Simulation summary

When HgSb2 (space group Pna2_1) is calculated with r²SCAN, the bulk modulus is 36 GPa.

We ran r²SCAN+rVV10 on indium oxyhydroxide (InO(OH)) (space group Pmn2_1) and found that its bulk modulus is 139 GPa.

We ran r²SCAN on InMg2B2 (space group P6_3/mmc) and found that its bulk modulus is 90 GPa.

We ran r²SCAN+rVV10 on Sc3Zr2N5 (space group I4/mmm) and found that its bulk modulus is 240 GPa.

We ran PBEsol on V5Si2P2 (space group Cmce) and found that its bulk modulus is 197 GPa.

We ran r²SCAN+rVV10 on SnPbCaSe3 (space group P3m1) and found that its bulk modulus is 54 GPa.

We ran r²SCAN+rVV10 on Hf3Se4 (space group P6_3/mmc) and found that its bulk modulus is 59 GPa.

We ran r²SCAN+rVV10 on Zr3In (space group Pm-3m) and found that its bulk modulus is 102 GPa.

When SnGe3B12 (space group Ima2) is calculated with r²SCAN, the bulk modulus is 146 GPa.

When BiThSb (space group I4/mmm) is calculated with r²SCAN+rVV10, the bulk modulus is 74 GPa.

When Al8Mn3ZnO16 (space group P-4m2) is calculated with r²SCAN+U, the bulk modulus is 203 GPa.

We ran r²SCAN on ruthenium monoboride (RuB) (space group P-6m2) and found that its bulk modulus is 325 GPa. As measured, RuB (P-6m2) has a bulk modulus of 261 GPa (powder).

When BaNiP2 (space group Pmma) is calculated with r²SCAN, the bulk modulus is 44 GPa.

When beta-vanadium pentoxide is calculated with r²SCAN+U, the bulk modulus is 48 GPa. Measurements on V2O5 (Pmmn) find a bulk modulus of 50 GPa.

When Mg2IrAuSb2 (space group P-4m2) is calculated with r²SCAN+rVV10, the bulk modulus is 95 GPa.

We ran r²SCAN on Mo9Si7 (space group I-42m) and found that its bulk modulus is 242 GPa.

When Tl2TiO3 (space group Pnma) is calculated with r²SCAN+U, the bulk modulus is 29 GPa.

When AlZnAsSe (space group P3m1) is calculated with r²SCAN+rVV10, the bulk modulus is 72 GPa.

We ran r²SCAN on SnPt2Zn2O8 (space group Pnnm) and found that its bulk modulus is 123 GPa.

When GaSiCN (space group R3m) is calculated with r²SCAN, the bulk modulus is 212 GPa.

When SnN2 (space group Pa-3) is calculated with r²SCAN, the bulk modulus is 211 GPa. When SnN2 (Pa-3) is measured, the bulk modulus is 219 GPa.

We ran r²SCAN+U on lutetium nickelate perovskite (space group P2_1/c) and found that its bulk modulus is 201 GPa.

We ran r²SCAN on NbAlBe2O6 (space group R-3) and found that its bulk modulus is 231 GPa.

We ran r²SCAN on RuMoB4 (space group Pmma) and found that its bulk modulus is 306 GPa.